Computed values

DFT-PBEsol gives MnZnO2 (space group P3m1) (+1.6% uniaxial strain along [1-100], other dimensions held) (remark: not the ground state) a N(E) within ~0.2 eV of EF of 0.104 states/eV per atom, a spin polarization near EF of 77.72 %, a maximum local spin moment of 4.361 μB, an E_strain of 1.594 meV per atom and a uniaxial stress (+ tensile, − compressive) of 2.738 GPa. PBE+D3(BJ) predicts that In2NBr (space group R3m, #160) has a mean atomic volume of 23.8 Å3/atom. AM05 gives NbRuCo (space group Imma, #74) a N(E) within ~0.2 eV of EF of 1.352 states/eV per atom. DFT-PBEsol gives AuAlF4 (space group Cmmm, #65) (on the lattice of AgAlF4) (remark: doubtful) a harmonic mean of the directional hole effective masses of 1.678 m_0. DFT-PBE gives Ti3NbCo12 (space group Cmmm, #65) (-2.25% biaxial strain in the (010) plane) a calculated energy band gap of 0.00 eV. HSE06@PBE gives GaAl3PSbAs2 (space group Amm2) (+1.2% biaxial strain in the (001) plane) a calculated minimum direct band gap of 1.358 eV. DFT-r2SCAN gives a nanosheet of TiBr2 (+1.2% uniaxial strain along a shortest lattice vector) a calculated minimum direct band gap of 0.416 eV. LDA (VWN) predicts that In2Bi2Te3 (space group R-3m, #166) has a calculated energy band gap of 0.00 eV. DFT (LDA) gives hexagonal InGaO3 a mean atomic volume of 11.3 Å3/atom. As measured, InGaO3 (P63/mmc) has a volume of 11.42 Å³/atom (diffraction). PBE+D3(BJ) gives YOBiS2 (space group P4/nmm, #129) an elastic tensor component C44 of 14.31 GPa, a Poisson's ratio (Voigt–Reuss–Hill average) of 0.305, a speed of sound (longitudinal, polycrystalline) of 4.379 km s⁻¹, a polycrystalline shear wave velocity of 2.319 km s⁻¹, a θD^el of 279.5 K and a harmonic mean of the directional hole effective masses of 0.192 m_0. DFT-r2SCAN gives Ta4C3Si (space group P63/mmc) a formation enthalpy of -0.66 eV/atom. DFT-PBEsol predicts that ScIn2GaO6 (space group R3, #146) has a harmonic mean of the directional hole effective masses of 1.996 m_0, a Hill shear modulus of 71.59 GPa, a VRH-averaged elastic modulus E of 190.2 GPa, an elastic tensor component C11 of 311.3 GPa and an elastic tensor component C12 of 162.4 GPa.